Compound & Space group & Case & Theory & Cell volume per atom [Å3/atom] & measured \\
\hline
α-PbO & P4/nmm & -0.8% uniaxial strain along [100] & r²SCAN+rVV10 & 19.8 & unstrained PbO (P4/nmm): volume 19.67 Å³/atom (182 K, diffraction) \\